DFT results

PBE0@PBE gives Ga7InTe3Se5 (space group #156) a calculated band gap of 1.45 eV. DFT (PBE) gives AlGaN2 (space group #156) (+1.5% equibiaxial strain in (0001)) an E(ε) − E(0) of 6.325 meV atom⁻¹ and a mean biaxial stress (tension positive) of 6.056 GPa. DFT (PBEsol) predicts that Ti2N2O (space group Cc) has a directionally averaged hole effective mass (harmonic mean) of 1.158 mₑ. DFT (PBEsol) gives Cs2SbCl6 (space group #141) (-3% equibiaxial strain in (100)) an E(ε) − E(0) of 4.389 meV atom⁻¹ and a mean biaxial stress (tension positive) of -0.768 GPa. DFT (PBEsol) predicts that Ti3VSi2Ge2 (space group #47) has a D(E) averaged from about 0.2 eV below to about 0.2 eV above E_F of 0.667 states/eV per atom. LAK gives Ti2RuBa3O9 (space group #123) a DOS spin polarization near E_F of -75.75 %. DFT (PBEsol) gives PdPtRb4 (space group #166) (constrained to the K4PtPd lattice) a second-order elastic constant C33 of 27.24 GPa, a second-order elastic constant C44 of 7.50 GPa, a Poisson's ratio (Hill) of 0.363, a longitudinal sound speed in the polycrystalline material of 2.430 km s⁻¹, a polycrystalline transverse sound velocity of 1.125 km s⁻¹ and a Debye temperature from elastic constants of 114.2 K. EAM (force field) gives Ta2Ni (space group #225) ([001] axis strained uniaxially by +1.6%) an E(ε) − E(0) of -0.174 meV atom⁻¹ and a uniaxial tensile stress (negative in compression) of -0.277 GPa. r2SCAN+D3(BJ)-ATM predicts that wurtzite GaN (space group P63mc) (+0.75% biaxial strain in the (0001) plane) (remark: without LO-TO splitting) has a highest phonon wavenumber at q = 0 (without LO–TO splitting) of 696 cm-1. In experiments on unstrained GaN (P63mc), the highest zone-centre phonon is 692 cm⁻¹ (300 K, inelastic x-ray scattering). PBE+D3(BJ) predicts that CaCdMg2Se4 (space group #8) (+1% equibiaxial strain in (001)) (remark: doubtful) has a directionally averaged hole effective mass (harmonic mean) of 0.811 mₑ. PBE0 predicts that rock-salt lithium chloride (-1% equibiaxial strain in (110)) has a calculated band gap of 8.75 eV. Experiment gives unstrained LiCl (Fm-3m) a band gap of 9.4 eV. DFT (PBE) gives antifluorite Rb2S (space group Fm-3m) a lowest zone-center optical phonon frequency (negative if imaginary) of 79.23 cm-1 and an average high-frequency dielectric constant of 3.183. HSE06 hybrid DFT gives diamond-cubic Ge (space group Fd-3m) a calculated E_g^dir of 0.370 eV. MACE-MPA-0 (machine-learned potential) gives HfFe2BaO6 (space group #123) an average volume per atom of 12.0 Å³ per atom. r2SCAN meta-GGA gives GeNiSi (space group F-43m) (+2% biaxial strain in the (001) plane) a D(E) averaged from about 0.2 eV below to about 0.2 eV above E_F of 0.306 states/eV per atom and an average Fermi velocity of 7.647 10⁵ m/s. MACE-MPA-0 (machine-learned potential) predicts that ZnMgSi2O6 (space group #146) has a lowest zone-center optical phonon frequency (negative if imaginary) of 136.0 cm-1.